Simulation summary

rhombohedral Al3Pd4Mn in R-3m was studied in r²SCAN, where its local magnetic moment on Mn equals 4.12 μB. Within r²SCAN, monoclinic Al3EuLaO7 in P2_1 is found to have a local magnetic moment on Eu of 6.74 μB. FeSn2 in C2/m was studied in r²SCAN, where its local magnetic moment on Fe equals 2.52 μB. Experimentally, FeSn2 (C16 (CuAl2 type), I4/mcm) has an ordered moment of 1.64 μB (for Fe, 5 K). tetragonal Fe4TiSi2 in P4_2/mnm was studied in r²SCAN, where its local magnetic moment on Ti equals -0.25 μB, its local magnetic moment on Fe equals 2.37 μB and its local magnetic moment on Si equals -0.06 μB. Within r²SCAN, cubic Mn4ZnSe8 in F-43m is found to have a local magnetic moment on Mn of 3.65 μB. monoclinic VCs2H4F10 in P2_1/c was studied in r2SCAN+U, where its local magnetic moment on V equals 0.77 μB. rhombohedral WBe2TlF8 in R-3 was studied in r2SCAN+U, where its local magnetic moment on W equals 1.54 μB. Within r²SCAN, orthorhombic Ga2Ni2Ce3 in Pbcm is found to have a local magnetic moment on Ni of -0.05 μB. EuOBr in P4/nmm was studied in r2SCAN+rVV10, where its local magnetic moment on Eu equals 5.99 μB, its local magnetic moment on O equals -0.16 μB and its local magnetic moment on Br equals -0.03 μB. monoclinic TaEuNa5P4 in Cc was studied in r²SCAN, where its local magnetic moment on Eu equals 6.79 μB and its local magnetic moment on Ta equals 0.04 μB. monoclinic VAgBaTe3 in P2_1/m was studied in r2SCAN+rVV10, where its local magnetic moment on V equals 2.17 μB. tetragonal Ni9CoZr2 in P4/mmm was studied in r²SCAN, where its local magnetic moment on Co equals 2.21 μB. Within r2SCAN+U+rVV10, KCuMnCl6 in C2 is found to have a local magnetic moment on Cu of 0.58 μB and a local magnetic moment on Mn of 3.76 μB. monoclinic Pu2CaSr3N6 in C2/m was studied in r²SCAN, where its local magnetic moment on Pu equals 2.87 μB. Within r2SCAN+U, cubic NbTiCaSrO6 in F-43m is found to have a local magnetic moment on Ti of 0.10 μB and a local magnetic moment on Nb of 0.06 μB. C16H14Ag2CuN6 in C2/c was studied in r2SCAN+rVV10, where its local magnetic moment on Cu equals 0.67 μB. Within r2SCAN+U, monoclinic TiLiNa2F6 in P2_1/c is found to have a local magnetic moment on Ti of 0.71 μB. monoclinic PaK2I2Br4 in C2/m was studied in r2SCAN+rVV10, where its local magnetic moment on Pa equals 0.97 μB. Within r2SCAN+rVV10, monoclinic Al2MnTl3Te6 in C2/m is found to have a local magnetic moment on Mn of 4.26 μB. tetragonal GaNi9Fe2 in P4/mmm was studied in r²SCAN, where its local magnetic moment on Fe equals 3.19 μB. monoclinic NpMnBr5 in C2/c was studied in r2SCAN+U+rVV10, where its local magnetic moment on Mn equals 4.44 μB and its local magnetic moment on Np equals 3.78 μB. orthorhombic VSnS3 in Pnma was studied in r2SCAN+rVV10, where its local magnetic moment on Sn equals -0.05 μB and its local magnetic moment on V equals 1.35 μB. Within r²SCAN, tetragonal perovskite monostrontium ruthenate in I4/mcm is found to have a local magnetic moment on Ru of 1.12 μB. In experiments on SrRuO3 (Pnma), the ordered moment is 1.4 μB (for Ru, neutron powder diffraction). Within r²SCAN, tetragonal Pt12CrHf3 in P4/mmm is found to have a local magnetic moment on Cr of 3.39 μB. triclinic VZnCsP6O18 in P1 was studied in r2SCAN+U, where its local magnetic moment on V equals 1.57 μB. Within r2SCAN+U, monoclinic vanadium trifluoride in C2/c is found to have a local magnetic moment on V of 1.54 μB. Within r²SCAN, K2Cu(CO3)2 in Fdd2 is found to have a local magnetic moment on Cu of 0.66 μB. Within r²SCAN, Zr2FeCo in P4/mmm is found to have a local magnetic moment on Zr of -0.39 μB, a local magnetic moment on Fe of 1.56 μB and a local magnetic moment on Co of 1.41 μB. Sc5Bi2As2 in Cmce was studied in r²SCAN, where its local magnetic moment on Bi equals -0.04 μB and its local magnetic moment on As equals -0.04 μB. Within r²SCAN, tetragonal Ag5MgEu in I-4m2 is found to have a local magnetic moment on Eu of 6.84 μB. CuMnAm2O6 in P21/c was studied in r2SCAN+U, where its local magnetic moment on Cu equals -0.59 μB, its local magnetic moment on Mn equals 2.90 μB and its local magnetic moment on Am equals 5.29 μB. tetragonal Ga3Zn4MgBa2 in P-4m2 was studied in r²SCAN, where its local magnetic moment on Mg equals 0.04 μB.